DFT results

We ran BLYP+SOC on Ru2TiNiAl4 (space group P4mm) and found that its density of states within about 0.2 eV of the Fermi energy is 0.604 states/eV per atom.
When tetragonal SrCuO$_2$ (at 4 gigapascals) is calculated with LDA, the density of states within about 0.2 eV of the Fermi energy is 0.178 states/eV per atom and the average Fermi velocity is 6.736 10⁵ m/s.
We ran MS1 on TiFeAs (space group P-62m) (remark: doubtful: a missing or small moment may come from starting with too little spin, or none) and found that its density of states within about 0.2 eV of the Fermi energy is 0.696 states/eV per atom.
When Ru2Al3 (space group I4/mmm) is calculated with WC (remark: doubtful: the average over energy may be far from the value at the Fermi level itself, and can even change the other way), the density of states within about 0.2 eV of the Fermi energy is 0.262 states/eV per atom.
When orthorhombic Sr$_2$Ga$_2$Bi (space group Cmmm) ((001) plane strained biaxially by +2%) is calculated with r2SCAN+SOC, the density of states within about 0.2 eV of the Fermi energy is 0.528 states/eV per atom, the E(ε) − E(0) is 4.404 meV atom⁻¹ and the mean in-plane stress (negative in compression) is 1.253 GPa.
We ran r2SCAN-L on BaAuP (space group P-6m2) and found that its density of states within about 0.2 eV of the Fermi energy is 0.090 states/eV per atom.
When L12 AuCu$_3$ is calculated with WC, the density of states within about 0.2 eV of the Fermi energy is 0.281 states/eV per atom, the shear modulus (VRH average) is 52.65 GPa, the isotropic Young's modulus in the Voigt–Reuss–Hill (VRH) scheme is 142.9 GPa, the elastic tensor component C$_{11}$ is 202.4 GPa, the elastic tensor component C$_{12}$ is 148.2 GPa and the elastic tensor component C$_{44}$ is 82.02 GPa. In the lab, it shows a C11 of 190.7 GPa (single crystal), a C12 of 138.3 GPa (fcc, single crystal, ordered) and a C44 of 68 GPa (L1_2, single crystal, 298 K). In the lab, AuCu3 (fcc, Fm-3m) shows a Young's modulus of 114.74 GPa (polycrystal).
We ran r2SCAN on trigonal Ni$_2$Cu$_3$ (space group P$\bar{3}$m1) and found that its density of states within about 0.2 eV of the Fermi energy is 1.068 states/eV per atom.
When trigonal Mg$_6$Ni$_2$Ag (space group P$\bar{3}$m1) (at the lattice parameters of Mg$_6$Ir$_2$Ag) is calculated with SCAN+rVV10, the density of states within about 0.2 eV of the Fermi energy is 0.433 states/eV per atom.
We ran r2SCAN on hexagonal PuSb (plutonium monoantimonide) (space group P6$_3$/mmc) and found that its density of states within about 0.2 eV of the Fermi energy is 1.980 states/eV per atom, its average Fermi velocity is 0.662 10⁵ m/s, its spin polarization near the Fermi level is 98.92 %, its largest on-site spin moment is 5.052 μB and its ΔE relative to Pm$\bar{3}$m is -87.80 meV atom⁻¹. As measured, PuSb (Fm-3m) has an ordered moment of 0.75 μB (for Pu, at a low temperature, by neutron diffraction, on a single crystal).
When orthorhombic Ta$_3$Ga$_4$ (space group Immm) is calculated with r2SCAN, the density of states within about 0.2 eV of the Fermi energy is 0.442 states/eV per atom.
We ran PBEsol on tetragonal TaCo$_3$Al$_2$ (space group P4/mmm) and found that its density of states within about 0.2 eV of the Fermi energy is 0.511 states/eV per atom.
When tetragonal Zr$_3$Ru$_2$Pt (space group P4/mmm) ((001) plane strained biaxially by +3%) is calculated with LDA, the density of states within about 0.2 eV of the Fermi energy is 0.926 states/eV per atom.
We ran r2SCAN on orthorhombic Pt$_2$FeCo (space group Imm2) and found that its density of states within about 0.2 eV of the Fermi energy is 0.652 states/eV per atom, its average Fermi velocity is 4.102 10⁵ m/s, its spin polarization near the Fermi level is -55.93 % and its largest on-site spin moment is 3.174 μB.
When Ni5AuIn2 (space group I4/mmm) (on the lattice of CoNi5In2) is calculated with optB88-vdW, the density of states within about 0.2 eV of the Fermi energy is 0.906 states/eV per atom, the spin polarization near the Fermi level is -13.00 % and the largest on-site spin moment is 0.079 μB.
We ran WC on hexagonal PuGa$_2$ (space group P6/mmm) ((11$\bar{2}$0) plane strained biaxially by +1.5%) and found that its density of states within about 0.2 eV of the Fermi energy is 1.928 states/eV per atom, its average Fermi velocity is 1.463 10⁵ m/s, its spin polarization near the Fermi level is 69.05 % and its largest on-site spin moment is 4.990 μB.